Simulation summary

Q: What does r2SCAN give for FeI3 (P63/mcm)?
A: The net spin moment is 1.17 μB/atom.

Q: What does r2SCAN give for trigonal Pt$_2$Pd$_3$Ge$_2$V$_3$ (P3m1)?
A: The net spin moment is 0.72 μB/atom.

Q: What does AM05 give for tetragonal ZnPd$_2$Ni (P4/mmm) (remark: doubtful)?
A: The net spin moment is 0.06 μB/atom.

Task: estimate the LDA result for tetrataenite (FeNi) (-0.5% uniaxial strain along [100]).
Answer: net spin moment 1.62 μB/atom
Measurements on unstrained Fe0.5Ni0.5 (alloy, Fm-3m) find a saturation moment per atom of 1.65 μB (magnetisation).

Q: What does r2SCAN give for rhombohedral TiBe$_3$ (R$\bar{3}$m) (+0.8% uniaxial strain along [11-20])?
A: The net spin moment is 0.23 μB/atom.

Task: estimate the AM05 result for Co3Pb2S2 (R-3m).
Answer: net spin moment 0.11 μB/atom

Q: What does PBE give for tetragonal Nb$_4$Co$_4$Si$_7$ (I4/mmm)?
A: The net spin moment is 0.00 μB/atom.

Task: estimate the LDA result for rhombohedral SnTiCu$_2$O$_6$ (R3).
Answer: net spin moment 0.20 μB/atom